Computed values

According to r2SCAN, the (111) surface plane of AcOsGe3 (Pm-3n) has a γ_surf of 1.09 J/m2.

According to r2SCAN, Ti3Ta2Re4Pd (P4/mmm) has a shear modulus of 108 GPa and a Young's modulus E of 281 GPa.

According to r2SCAN, the (10-1) surface plane of LiCa6LaTi8O24 (Pm) has a γ_surf of 1.15 J/m2.

According to r2SCAN, Nb3Ge (P42/n) has a volume per atom of 17.5 Å3/atom. Measurements on Nb3Ge (Pm-3n) find a volume of 17.25 Å³/atom (diffraction).

At the r2SCAN level, the (130) surface plane of CaHf4N6 (Cmcm) shows a non-dissociative CH4 adsorption energy with the r2SCAN functional of -0.16 eV.

According to r2SCAN, AgZn6Al17O32 (P-4m2) has an E_f of -2.87 eV atom⁻¹.

At the r²SCAN+rVV10 level, MnIn31As31Se (R3m) shows a D_calc of 5.56 g/cm³, an energy relative to the most stable decomposition products of 13 meV per atom, a cohesive energy per atom of 3.23 eV atom⁻¹ and a DOS at the Fermi level of 0.00 per eV per atom.

At the HSE06 level, Hf3TaNi4InSn3 (P-4m2) shows a calculated direct band gap of 0.48 eV and a calculated fundamental gap including spin–orbit effects of 0.40 eV.

At the r2SCAN level, the (011) surface of Al3BC3 (Imm2) shows a γ_surf of 1.24 J/m2.

At the r2SCAN level, La7PdTa7MoO32 (P1) shows an E_f of -3.24 eV atom⁻¹.

According to r²SCAN+rVV10, Cd3N2 (Ia-3) (no spin) has a D_calc of 7.71 g/cm³, a cohesive energy per atom of 2.33 eV atom⁻¹ and a DOS at the Fermi level of 0.02 per eV per atom. Experiment gives Cd3N2 (Ia-3) a density of 7.67 g/cm³.

According to r²SCANh, Zr3GeO7 (C2/c) has a calculated band gap of 3.44 eV.

At the r2SCAN level, Ir3O6(O2) (P21/c) (remark: the magnetic order is undecided) shows a magnetization M of 0.01 μ_B/atom.

At the r2SCAN level, Pt4Si7 (R-3m) shows a ρλ product of 22.0 10⁻¹⁶ Ω m², a product of bulk resistivity and mean free path along the most favourable axis of 16.7 10⁻¹⁶ Ω m², a product of bulk resistivity and mean free path along the least favourable axis of 60.2 10⁻¹⁶ Ω m² and a spin polarization P of the electric current (P < 0 for minority spin) of 0.00 %.

According to PBEsol, Nb5Tl2Te2 (I4/mmm) has a volume per atom of 22.0 Å3/atom.

At the r2SCAN level, Co2FeAl (P4/mmm) shows a volume per atom of 11.4 Å3/atom.